Simulation summary

Formula; Space group; System; Functional; Calculated lowest direct band-gap energy E_dir [eV]; expt.
lanthanum yttrium oxide; C2/m; ε_biax = -3% in the (001) plane, all other strains zero; mBJ; 5.047; -
zinc-blende gallium phosphide; F4̄3m; -; GW (G₀W₀@PBE); 2.443; smallest direct gap 2.77 eV (E0 transition)
sodium oxide; P6₃/mmc; -; HSE06@PBE; 2.994; -
GaAl3Sb4; P-4m2; at 4 GPa; HSE06@PBE; 1.568; -
B₆N₅As; P6̄2m; -; GFN1-xTB (tight binding); 0.670; -
CdHg₃Br₈; P4̄2m; -; HSE06@PBE; 2.579; -
Pt₃S₄Se₂; P3̄m1; constrained to the Ge₃S₄Se₂ lattice; rVV10; 0.986; -
ScGaGeSiO7; P1; -3% biaxial strain in the (001) plane; r2SCAN+D3(BJ)-ATM; 4.763; -
LiRuN; P6₃mc; biaxially strained by +1.6% in the (0001) plane; PBE0; 2.000; -
Li2NbBiO6; R-3; +0.75% biaxial strain in the (0001) plane; HSE06@PBE; 2.911; -
TaOCl₃; P4₂/mnm; under 1.5 GPa pressure; r2SCAN+D3(BJ); 3.504; -
Sc₇InN₈; C2/m; ε_biax = +1% in the (010) plane, all other strains zero; r2SCAN+D3(BJ)-ATM; 0.821; -
BeZnS₂; P3m1; ε_biax = +3% in the (0001) plane, all other strains zero; GW (G₀W₀@PBE); 4.250; -
cubic zinc sulfide; -; -; PBE0@PBE; 4.213; band gap 3.68 eV (zincblende, 300 K)
MgZn₃S₄; P3m1; -; PBEsol; 2.256; Zn0.75Mg0.25S (alloy, P63mc): band gap 3.95 eV (film, 300 K, optical transmission)
molybdenum diselenide; -; two-dimensional crystal, ΔL/L0 = +2.4% along the in-plane direction orthogonal to a shortest lattice vector, other dimensions clamped; LDA; 1.512; -